{"compound": "BiCu₂O₄", "space_group": "No. 70", "method": "r²SCAN+U", "highest spin moment in any atom-centred sphere [μB]": 0.62, "energy change from the most favourable altermagnetic order to the most favourable competing order [meV per magnetic atom]": -32}
{"compound": "SrCu(SO₄)₂", "space_group": "No. 2", "method": "r²SCAN+U", "highest spin moment in any atom-centred sphere [μB]": 0.78}
{"compound": "Cu(VO)₂(PO₄)₂", "space_group": "No. 14", "method": "r²SCAN+U", "highest spin moment in any atom-centred sphere [μB]": 0.75, "energy change from the most favourable altermagnetic order to the most favourable competing order [meV per magnetic atom]": -2.2}
{"compound": "MnGe", "space_group": "C2/m", "method": "r2SCAN", "highest spin moment in any atom-centred sphere [μB]": 3.80, "observed": "MnGe (P213): ordered moment = 1.81 μB (for Mn, in a model of a helix of constant moment, at 1.8 K, by neutron diffraction, on a powder)"}
{"compound": "CdCoP₂O₇", "space_group": "No. 1", "method": "r²SCAN+U", "highest spin moment in any atom-centred sphere [μB]": 2.65}
{"compound": "NiCrSe₄", "space_group": "No. 12", "method": "r²SCAN+rVV10", "highest spin moment in any atom-centred sphere [μB]": 2.66}
{"compound": "Y₄NS₂", "space_group": "No. 166", "method": "r2SCAN", "highest spin moment in any atom-centred sphere [μB]": 0.20}
{"compound": "Pb₂Cu(OH)₄Cl₂", "space_group": "No. 99", "method": "r²SCAN+U+rVV10", "highest spin moment in any atom-centred sphere [μB]": 0.72}
{"compound": "EuPtIn", "space_group": "Pnma", "method": "r2SCAN", "highest spin moment in any atom-centred sphere [μB]": 6.76, "energy change from the most favourable altermagnetic order to the most favourable competing order [meV per magnetic atom]": -9.2}
{"compound": "Y2MnCo", "space_group": "Amm2", "method": "r2SCAN", "highest spin moment in any atom-centred sphere [μB]": 3.41}
{"compound": "PbFePuO₆", "space_group": "No. 163", "method": "r²SCAN+U", "highest spin moment in any atom-centred sphere [μB]": 3.95}
{"compound": "CaCoGa₂", "space_group": "No. 63", "method": "r2SCAN", "highest spin moment in any atom-centred sphere [μB]": 0.76}
{"compound": "Cs2TlCrI6", "space_group": "Fm-3m", "method": "r²SCAN+U+rVV10", "highest spin moment in any atom-centred sphere [μB]": 3.27}
{"compound": "KNaOsCl6", "space_group": "P312", "method": "r²SCAN+rVV10", "highest spin moment in any atom-centred sphere [μB]": 1.19}
{"compound": "MnCu4Zn", "space_group": "P4/mmm", "method": "r2SCAN", "highest spin moment in any atom-centred sphere [μB]": 3.84}
{"compound": "CoCl2·6H2O", "space_group": "C2/m", "method": "r²SCAN+U+rVV10", "highest spin moment in any atom-centred sphere [μB]": 2.62}